LAK predicts that a two-dimensional crystal of PbS has a VBM depth below vacuum of 4.36 eV.

DFT-HSE06 predicts that a sheet of Sb4SeSTe4 (Pm) (1 layer) (remark: doubtful) has a VBM depth below vacuum of 5.35 eV.

PBEsol+D3 gives OZn (10-10) (5.7 Å film) a VBM depth below vacuum of 5.97 eV. When the (10-10) surface of OZn (P63mc) is measured, the ionisation energy is 7.82 eV ((10-10) face).

PBE+D3(BJ) gives a two-dimensional crystal of monoclinic MoS2Se2W (Cm) (1 layer) a VBM depth below vacuum of 5.44 eV.

DFT-PBE gives α-GeTe (11-20) (12.7 Å film) a VBM depth below vacuum of 4.78 eV.

PBE+D3(BJ) gives β-NaFeO2-type GeN2Zn (100) (11.0 Å film) a VBM depth below vacuum of 5.53 eV.

PBE+D3(BJ) gives a sheet of Sb2Se2Te (R3m) (2 layers) (remark: doubtful) a VBM depth below vacuum of 4.56 eV.

DFT-PBEsol gives the (010) surface of ScInN2 (Pmmn) (9.1 Å film) a VBM depth below vacuum of 4.21 eV.

HSEsol gives tetragonal In3P2Sb (100) (I-4m2) (8.8 Å film) a VBM depth below vacuum of 5.16 eV.

rVV10 gives a sheet of SnGeSe4 (C2/m) (1 layer) a VBM depth below vacuum of 5.80 eV.

AM05 predicts that rhombohedral ordered GaAs0.8Sb0.2 (11-20) (R3m) (6.2 Å film) has a VBM depth below vacuum of 4.83 eV.

DFT (LDA) predicts that ferroelectric LiNbO3 (11-20) (R3c) (10.1 Å film) has a VBM depth below vacuum of 7.29 eV.